We ran r2SCAN on ordered Cd<sub>0.2</sub>Hg<sub>0.6</sub>Zn<sub>0.2</sub>Te (Imm2) and found that its average volume per atom is 34.0 Å^3/atom.
We ran HISS on beta-platinic oxide(100) (t<sub>film</sub> = 13.4 Å) and found that its theoretical band gap E<sub>g</sub> is 1.02 eV. In experiments on PtO2 (P-3m1), the band gap is 1.3 eV (film, optical).
When a neutral N vacancy (V<sub>N</sub>) (site 3 of 3) in C<sub>2</sub>Hf<sub>4</sub>N<sub>3</sub>Zr (I4mm) (50-site supercell, all Δμ = 0 relative to the elemental phases) is calculated with PET-OMat-S (machine-learned potential), the formation energy is 3.68 eV.
We ran OFR2 on a neutral S-on-As antisite (site 1 of 2) in Sc4As3S (Cmmm) (32-atom cell) and found that its average DOS within approximately ±0.4 eV of the Fermi level is 0.305 states/eV per atom.
When Ag<sub>2</sub>CaS<sub>2</sub>(11-20) (P-3m1) (t<sub>film</sub> = 6.2 Å) is calculated with PET-OMat-S (machine-learned potential), the γ<sub>surf</sub> is 0.55 J m-2.
We ran HSE06 on Hf<sub>2</sub>MnRh(110) (Fm-3m) (t<sub>film</sub> = 9.0 Å) and found that its theoretical band gap E<sub>g</sub> is 0.00 eV.
When Ag substituting for Au in Au2Sn3 (R-3c) (1 in 12) is calculated with HSEsol, the average DOS within approximately ±0.4 eV of the Fermi level is 0.353 states/eV per atom.
When Ir<sub>2</sub>Sn<sub>3</sub>(010) (C2/c) (t<sub>film</sub> = 9.0 Å) is calculated with PBEsol, the γ<sub>surf</sub> is 1.13 J m-2.
When hexagonal diamond elemental silicon is calculated with r²SCANh, the theoretical width of the largest electronic gap close to E<sub>F</sub> is 1.110 eV and the theoretical energy gap between occupied and unoccupied states is 1.110 eV. As measured, it has a band gap of 1.2 eV (4-layer polytype, optical transmission).
We ran PBEsol on BiCu<sub>4</sub>In<sub>3</sub> (Pmm2) and found that its average DOS within approximately ±0.4 eV of the Fermi level is 0.379 states/eV per atom and its maximum zone-centre vibrational frequency of the computational cell is 235.6 cm-1.
We ran r2SCAN on Pd<sub>13</sub>Pt<sub>3</sub> (Amm2) and found that its average DOS within approximately ±0.4 eV of the Fermi level is 1.605 states/eV per atom.
We ran HSE06 on Cu<sub>2</sub>FePt<sub>3</sub>(010) (Cmmm) (t<sub>film</sub> = 11.7 Å) and found that its theoretical band gap E<sub>g</sub> is 0.00 eV.
When a substitutional Ta impurity at the Cu site (Ta<sub>Cu</sub>) in delafossite CuO<sub>2</sub>Sc (R-3m) (1/7 substitution) is calculated with LDA, the net spin magnetic moment per cell is 1.999 Bohr magnetons and the maximum local spin moment is 0.835 Bohr magnetons.
When AsCaPPd<sub>2</sub>(100) (I4mm) (t<sub>film</sub> = 6.3 Å) is calculated with rMS-RPBEl, the average DOS within approximately ±0.2 eV of the Fermi level is 0.366 states/eV per atom.
We ran HSE12s on AgInTi(11-20) (P6<sub>3</sub>/mmc) (t<sub>film</sub> = 9.3 Å) and found that its average DOS within approximately ±0.2 eV of the Fermi level is 0.769 states/eV per atom.
When CoIr(10-11) (P-3m1) (t<sub>film</sub> = 6.6 Å) is calculated with r2SCAN, the magnetic moment is 1.06 Bohr magnetons per atom.